Calculated properties

Pd5Au2Cu (space group I4/mmm), +1.5% uniaxial strain along [100] by DFT (PBEsol) → average volume per atom 14.9 Å³/atom
La4RhAg3 (space group Pmm2), -2.25% biaxial strain in the (100) plane by r2SCAN+D3(BJ) → average volume per atom 26.6 Å³/atom
FeCo2Ga (space group Fm-3m), -0.8% biaxial strain in the (001) plane by mBEEF → average volume per atom 11.2 Å³/atom [experiment: unstrained FeCo2Ga (Fm-3m): volume 11.80 Å³/atom (diffraction)]
Pr2Zr2O5S2 (space group I4/mmm), at 2.5 GPa by r2SCAN meta-GGA → average volume per atom 17.3 Å³/atom
Zr3NiGe2Si2 (space group Pmm2), at 10 GPa by DFT (PBEsol) → average volume per atom 15.7 Å³/atom
OsSe4 (space group C2/m) by r2SCAN meta-GGA → average volume per atom 22.0 Å³/atom
CaN6 (space group Fddd), -1.2% biaxial strain in the (100) plane by HSE06 hybrid DFT → average volume per atom 13.3 Å³/atom
Pd2Ir3Ni2 (space group R3m) by SevenNet-0 (machine-learned potential) → average volume per atom 13.8 Å³/atom